Calculated properties

## low cristobalite (silicon(IV) oxide), (001) facet, 7.0 Å thick film
HSE06@PBE results
electron affinity χ: 3.97 eV
measured: SiO2 (phase not stated): electron affinity 0.9 eV

## (100)-oriented GaIn4Sb5 surface (space group I-4m2), 7.0 Å thick film
PBE results
electron affinity χ: 4.31 eV

## 2H-WS2 (space group P63/mmc), sheet, 3 layers
rev-vdW-DF2 results
electron affinity χ: 4.22 eV
measured: WS2 (R3m): electron affinity 3.62 eV (film, 1 layer, inverse photoemission with UPS)

## (11-20)-oriented GaInSb2 surface (space group P3m1), 8.9 Å thick film
LAK results
electron affinity χ: 3.70 eV

## (11-20)-oriented 2H-gallium monoarsenide surface, 8.0 Å thick film
LDA results
electron affinity χ: 4.08 eV
measured: GaAs (F-43m): electron affinity 4.2 eV (before surface band bending, p-type)

## (100)-oriented LaSbTe surface (space group P4/nmm), 4.4 Å thick film
PBEsol results
electron affinity χ: 4.68 eV

## (010)-oriented Ga2InP2As surface (space group Cm), 4.0 Å thick film
r2SCAN results
electron affinity χ: 3.56 eV

## (11-20)-oriented ZnCdTe2 surface (space group P3m1), 6.6 Å thick film
LDA results
electron affinity χ: 3.89 eV

## GaB2N2As (space group Cm), (010) surface, 7.5 Å film
LDA results
electron affinity χ: 4.30 eV

## (100)-oriented t-hafnium(IV) oxide surface, 8.9 Å thick film
PBEsol results
electron affinity χ: 1.86 eV
measured: HfO2 (phase not stated): electron affinity 2.5 eV

## AlAs, (10-10) film, about 14 Å thick, with P for the outermost As
LDA results
electron affinity χ: 4.14 eV

## (11-20)-oriented AlInSb2 surface (space group R3m), 9.1 Å thick film
PBE+D3 results
electron affinity χ: 3.84 eV

## (11-20)-oriented Zn2BeSSe2 surface (space group P3m1), 7.6 Å thick film
HSE06 results
electron affinity χ: 2.92 eV

## (100)-oriented Al6P3Sb2As surface (space group C2), 18.4 Å thick film
HSE06@PBE results
electron affinity χ: 4.20 eV

## MoSSe (space group P6_3mc), freestanding sheet, 2L
LDA results
remark: doubtful
electron affinity χ: 5.17 eV

## (11-20)-oriented ZnMgO2 surface (space group P3m1), 8.2 Å thick film
PBE results
electron affinity χ: 3.54 eV

## SnSSe, freestanding sheet
r2SCAN results
remark: doubtful
electron affinity χ: 5.16 eV

## ScInO3 (space group R-3), (0001) surface, 14.2 Å film
PBEsol results
electron affinity χ: 3.06 eV

## Sb2Se2Te (space group R3m), freestanding sheet, 3L
optB88-vdW results
remark: doubtful
electron affinity χ: 5.48 eV

## SnSiC2 (space group I-42d), (110) surface, 8.4 Å film
PBE results
electron affinity χ: 4.69 eV

## InGa5Te6 (space group Cm), sheet, 2 layers
rev-vdW-DF2 results
electron affinity χ: 3.96 eV

## (0001)-oriented ilmenite magnesium metastannate surface, 4.7 Å thick film
PBE+D3(BJ) results
electron affinity χ: 2.46 eV

## (100)-oriented θ-aluminum(III) oxide surface (space group C2/m), 5.8 Å thick film
PBE results
electron affinity χ: 2.77 eV
measured: Al2O3 (phase not stated): electron affinity 1.92 eV

## MoWS4 (space group Pmmn), freestanding sheet, 2L
PBE results
electron affinity χ: 4.10 eV